Calculated properties

## NaLiTiF<sub>6</sub> (space group P312, no. 149)
r2SCAN+rVV10 results
remark: or more
mean electron effective mass: 50.00 electron masses

## Ta<sub>4</sub>VC<sub>5</sub> (space group I4/m, no. 87)
DFT-r2SCAN results
density: 12.81 g/cm³
energy above competing phases: 21 meV/atom
states at Fermi level: 0.34 per eV per atom

## ZrNbGe(101) surface (space group Pnma, no. 62)
DFT-r2SCAN results
surface energy: 2.09 J/m²

## CaGaI<sub>3</sub> (space group Cmcm, no. 63)
r2SCAN+rVV10 results
formation energy: -1.20 eV per atom

## Cs<sub>2</sub>(HF<sub>2</sub>)I (space group P4/mbm, no. 127)
r2SCAN+rVV10 results
formation energy: -2.23 eV per atom

## CaCuSi(10-12) surface (space group P6<sub>3</sub>/mmc, no. 194)
DFT-r2SCAN results
work function: 3.92 eV

## CsIr<sub>2</sub>Si<sub>2</sub> (space group I4/mmm, no. 139)
DFT-r2SCAN results
net magnetic moment: 0.00 μB per atom

## CF<sub>3</sub>/As-modified Ge(111) (θ_CF<sub>3</sub> = 2/3, θ_As = 1/3)
DFT-HSE06 results
ionisation potential: 6.20 eV

## AcMgSi (space group P4/nmm, no. 129)
DFT-r2SCAN results
volume: 26.4 Å³ per atom

## WTc<sub>2</sub>Si(211) surface (space group Fm-3m, no. 225)
r2SCAN+rVV10 results
work function: 4.48 eV

## BaHfSi3O9 (space group P-6c2)
DFT-r2SCAN results
formation energy: -3.31 eV per atom

## LuRh<sub>2</sub> Laves phase(100) surface, a different cut
DFT-PBE results
surface energy: 1.93 J/m²

## Ba<sub>2</sub>Sc<sub>3</sub>Rh<sub>9</sub> (space group Immm, no. 71)
DFT-r2SCAN results
net magnetic moment: 0.00 μB per atom

## strained Al<sub>18</sub>Ga<sub>28</sub>B<sub>2</sub>N<sub>48</sub>:Se with ε = −1%
HSE (32% exact exchange) with Kumagai-Oba charge correction results
(+/−) depth: 0.176 eV
optical ionisation energy: 1.08 eV

## Ca3InP3 (space group Pnma)
DFT-r2SCAN results
formation energy: -1.16 eV per atom

## Pd<sub>5</sub>Au<sub>2</sub>Bi (space group I4/mmm, no. 139)
r2SCAN+rVV10 results
volume: 16.5 Å³ per atom

## SrMgSi (space group Pnma, no. 62)
DFT-r2SCAN results
density: 3.07 g/cm³
energy above competing phases: 13 meV/atom
cohesive energy: 3.19 eV/atom

## CaF2 (space group Fm-3m)
DFT-r2SCAN results
volume: 13.4 Å³ per atom
observed: volume = 13.59 Å³/atom (298 K, diffraction)

## Zr<sub>3</sub>Al(211) surface (space group Pm-3m, no. 221)
r2SCAN+rVV10 results
surface energy: 2.14 J/m²

## AgBiO2 (space group P21/m), (001) surface
r2SCAN+rVV10 results
semilocal electron affinity: 3.60 eV
semilocal ionisation energy: 5.06 eV

## LiHf2 (space group P-3m1)
r2SCAN+rVV10 results
net magnetic moment: 0.00 μB per atom

## AcBeGe(0001) surface (space group P6<sub>3</sub>/mmc, no. 194)
r2SCAN+rVV10 results
surface energy: 1.55 J/m²

## Si-face 3C-SiC(111) terminated with 2/3 H and 1/3 OH under +2% strain
LDA results
grafting energy: -0.293 eV per site

## Ti<sub>2</sub>InN (space group P6<sub>3</sub>/mmc, no. 194)
DFT-r2SCAN results
volume: 14.3 Å³ per atom

## Zr<sub>2</sub>Ga<sub>2</sub>SiTe (space group Cmcm, no. 63)
r2SCAN+rVV10 results
formation energy: -0.70 eV per atom

## Ga-doped (10^20.11 cm⁻³) SiGe with x_Ge = 8% and a growth temperature of 800 °C
r2SCAN results
remark: an upper limit
log10 of the compensating charge per cm³: 12

## Zr2Pb2B (space group P-3m1)
DFT-r2SCAN results
density: 9.02 g/cm³
energy above competing phases: 226 meV/atom
cohesive energy: 4.95 eV/atom
states at Fermi level: 0.75 per eV per atom

## TlScTe<sub>2</sub> (space group R-3m, no. 166)
r2SCAN+rVV10 results
formation energy: -1.08 eV per atom

## Rh<sub>2</sub>PdPt (space group R3m, no. 160)
DFT-r2SCAN results
formation energy: 0.03 eV per atom

## BaSrAuGa (space group F-43m, no. 216)
r2SCAN+rVV10 results
density: 6.80 g/cm³
energy above competing phases: 143 meV/atom
cohesive energy: 3.25 eV/atom
states at Fermi level: 0.73 per eV per atom

## Ti<sub>2</sub>Os(001) surface (space group I4/mmm, no. 139)
DFT-PBE results
surface energy: 1.90 J/m²

## solid solution of 50 mol% GaP in GaAs, Zn-doped at a level of 10^19.25 cm⁻³, grown under hydrogen (10^−1 bar, 800 °C, anion share 0.45) and thermally annealed at 550 °C
HSE (33% exact exchange) defect energies in mass action results
remark: in holes, at the solubility limit
log10 of the doping limit per cm³: 19.43